DFT-r2SCAN run on MnFe4Co4Ni (P4mm), +3% uniaxial strain along [110], other dimensions held finished: total magnetic moment per atom = 2.17 μ_B/atom
DFT (LDA) run on CeAu2Sn2 (I4/mmm) finished: atomic volume = 22.9 Å³ per atom
vdW-DF run on CoNi₃Si₈ (Cmmm), +2.25% equibiaxial strain in (010), other strain components zero finished: D(E) averaged from about 0.4 eV below to about 0.4 eV above EF = 0.282 states/eV per atom, strain energy Es = 11.26 meV per atom, half-trace of the in-plane stress tensor (compression negative) = 5.252 GPa
DFT-PBEsol run on InGa₄As₃Sb₂ (R3m) finished: D(E) averaged from about 0.2 eV below to about 0.2 eV above EF = 0.031 states/eV per atom
DFT (LDA) run on CrNi₆Pb (P4/mmm) finished: D(E) averaged from about 0.2 eV below to about 0.2 eV above EF = 0.960 states/eV per atom, spin polarisation near the Fermi level = 60.25 %, highest spin magnetic moment among all atomic sites = 1.423 μB
PET-OMAD-S (machine-learned potential) run on Au2AgCu2Ga2 (C2/m) finished: atomic volume = 14.8 Å³ per atom
DFT-PBEsol run on Pt₂Li (Fd3̄m) finished: atomic volume = 16.6 Å³ per atom; vs observed: volume 18.29 Å³/atom (diffraction)
r2SCAN+D4 run on Na4UO5 (I4/m) finished: calculated minimum vertical band gap = 2.444 eV
DFT-r2SCAN run on Na₂AuGaF₆ (C2/m) finished: calculated band gap = 3.29 eV
SevenNet-l3i5 (machine-learned potential) run on Co₂In₃MnS₈ (R3̄m) finished: G_Hill = 21.24 GPa, polycrystalline Young's modulus (Hill) = 57.55 GPa, C11 = 96.41 GPa, C12 = 47.16 GPa, C13 = 49.75 GPa, C33 = 108.2 GPa
optB88-vdW run on CdGeCl6 (R-3) finished: Debye temperature from elastic constants = 249.5 K
PBEsol+DMFT run on Sr₄Hf₃TiO₁₁ (Pm) finished: calculated band gap = 0.00 eV
DFT-HSE06 run on Tl₃AsO₄ (P4̄3n) finished: calculated band gap = 2.33 eV
DFT-PBEsol run on Fe₄IrRhSi₂ (P4̄m2) finished: a = 4.068 Å, unit-cell edge length c = 5.710 Å, density ρ = 10.10 g cm⁻³, nearest-neighbor distance averaged over all atoms = 2.481 Å
DFT-PBEsol run on Fe6GaAl (P4/mmm) finished: total magnetic moment per atom = 1.69 μ_B/atom
DFT-HSE06 run on AgAlPbS₄ (C2) finished: mean distance d_avg of the 4 nearest atoms from the Pb site = 2.526 Å
DFT-HSE06 run on Cu₃BrI₂ (Imm2) (remark: doubtful: it includes the strain energy of another functional's geometry) finished: formation energy per atom = -0.46 eV/atom
DFT-PBEsol run on Pr₂O₂S (P3̄m1), +1.5% equibiaxial strain in (112̄0), other strain components zero finished: nearest-neighbor distance averaged over all atoms = 2.457 Å, minimum first-shell distance around Pr = 2.333 Å, longest Pr–neighbour distance in the first coordination sphere = 2.359 Å
DFT-r2SCAN run on ScTe₄ (P4/mcc) finished: a = 6.432 Å, unit-cell edge length c = 7.788 Å, density ρ = 5.724 g cm⁻³, nearest-neighbor distance averaged over all atoms = 2.913 Å
DFT-HSE06 run on MnFePtNi₅ (Amm2), ε_[100] = +1%, uniaxial finished: D(E) averaged from about 0.2 eV below to about 0.2 eV above EF = 0.151 states/eV per atom, spin polarisation near the Fermi level = 28.74 %, highest spin magnetic moment among all atomic sites = 3.931 μB
HISS run on CaLaCu₂Pb₂ (P3̄m1) finished: calculated band gap = 0.00 eV
OFR2 run on Sc₂Ge₂O₇ (P4₃2₁2) (remark: doubtful: it includes the strain energy of another functional's geometry) finished: formation energy per atom = -2.60 eV/atom
DFT-r2SCAN run on TiNb5Ga2C2 (Amm2) finished: D(E) averaged from about 0.2 eV below to about 0.2 eV above EF = 0.447 states/eV per atom, G_Hill = 104.1 GPa, polycrystalline Young's modulus (Hill) = 265.8 GPa, polycrystalline Poisson's ratio ν (Hill average) = 0.277, longitudinal wave velocity of the polycrystalline aggregate = 6.657 km/s, transverse acoustic velocity vT in polycrystalline form = 3.696 km/s
PET-OMat-S (machine-learned potential) run on CsKCa₂As₂ (P4mm) finished: atomic volume = 36.1 Å³ per atom
DFT-r2SCAN run on Y₃Ag₄Al₂ (C2/m) finished: formation energy per atom = -0.39 eV/atom
DFT-r2SCAN run on Ba₂FeTaO₆ (Fm3̄m), ordering with P4/mmm symmetry, 100% of pairs unlike (remark: not the ground state) finished: total magnetic moment per atom = 0.50 μ_B/atom
DFT-PBEsol run on Li3VO4 (I-42m) (remark: doubtful) finished: electron band mass = 4.41 mₑ
DFT-r2SCAN run on YWP₃ (Cmcm) finished: density ρ = 4.340 g cm⁻³, nearest-neighbor distance averaged over all atoms = 2.407 Å, a = 7.098 Å, b-axis length = 18.58 Å, unit-cell edge length c = 4.244 Å, average first-shell bond length around the P site = 2.355 Å
DFT (LDA) run on Y₂AsSb (R3̄m) finished: calculated band gap = 0.00 eV
r2SCAN+rVV10 run on C4H8CuN2O4 (P21/c), at 6 GPa finished: calculated band gap = 1.56 eV
DFT-HSE06 run on Co₃Si (Pm3̄m), spin-paired calculation (remark: doubtful: it includes the strain energy of another functional's geometry) finished: total energy with respect to the ferromagnetically initialised solution = 629.9 meV per Co atom
DFT-r2SCAN run on LiSeAsS (Cm) (remark: doubtful) finished: orientationally averaged effective hole mass (harmonic average) = 0.336 mₑ